Computed values

HSE06@PBE run on BC8 C finished: computed maximum bandgap in the neighbourhood of the Fermi energy = 3.473 eV, computed highest occupied to lowest unoccupied eigenvalue gap = 3.473 eV; vs expt.: C (phase not stated): band gap 5.33 eV (insulating carbon (diamond))
PBEsol run on cubic BaSnO3 (Pm-3m), vanadium substituting for Sn, V doping level: 25% finished: length of lattice vector a = 4.076 Å, mean dopant–neighbour distance over the 6 closest atoms = 1.969 Å, volumetric strain based on volume per atom = -3.538 %
PBE run on KAgIn2Se4 (I-4) (remark: doubtful: the cell and its end members may not have kept one structure) finished: ΔH_mix relative to AgInSe2 (I-42d) and KInSe2 (I-42d) = 49.10 meV atom⁻¹
HSE06@PBE run on GaAl2Sb3(010) slab (Imm2), 19.6-Å-thick slab finished: ionisation energy = 4.99 eV
PBE run on ordered Ga0.8Al0.2P (Imm2) finished: Voigt–Reuss–Hill shear modulus = 50.29 GPa, VRH Young's modulus = 124.2 GPa, ν (Hill average) = 0.235, empirically estimated Vickers hardness = 7.594 GPa
WC run on ZnGeCl6, neutral Ge antisite on the Zn site in a sheet, 32-atom supercell finished: ionisation energy = 6.49 eV
PBE+D3(BJ) run on WSTe (P63mc), two-dimensional crystal, 3-layer finished: cleavage energy = 0.87 J/m^2
PBEsol run on CoNiSi2(010) slab (Pmc21), 23.0-Å-thick slab finished: mean nearest-neighbour (NN) spacing = 2.244 Å, z_max − z_min of the slab's atomic positions = 21.98 Å, shortest interatomic distance = 2.190 Å
PBEsol run on In3GaAs2Sb2 (Pm), neutral missing In atom (site 1 of 3), supercell size: 32 atoms, reference: pure elements finished: defect formation energy = 1.51 eV
r2SCAN run on KCdSb (P4/nmm) finished: length of lattice vector a = 4.828 Å, cell parameter along the c axis = 8.282 Å; vs expt.: a = 4.778, c = 8.277 Å (tetragonal, powder XRD)
PBE run on SnS2, two-dimensional crystal finished: ionisation energy = 6.82 eV
PBEsol run on HfWO5 (Pm) finished: length of lattice vector a = 3.875 Å, b = 3.795 Å, cell parameter along the c axis = 6.558 Å, β (conventional cell) = 98.99 °
PBE run on SrCuNiAs2(100) slab (I-4m2), 4.1-Å-thick slab (remark: doubtful) finished: N(E) within ~0.2 eV of E_F = 0.323 states/eV per atom
SevenNet-0 (machine-learned potential) run on ordered Sn0.375Ge0.625 (R3) finished: E_f = 0.12 eV per atom
PBEsol+D3 run on CuPt-ordered GaP0.5As0.5, neutral As antisite on the P site, supercell size: 28 atoms, reference: pure elements (remark: doubtful: it includes the strain energy of another functional's geometry) finished: defect formation energy = 0.02 eV
MACE-MPA-0 (machine-learned potential) run on VPtNi(010) slab (Imm2), 7.3-Å-thick slab finished: surface energy = 2.54 J/m^2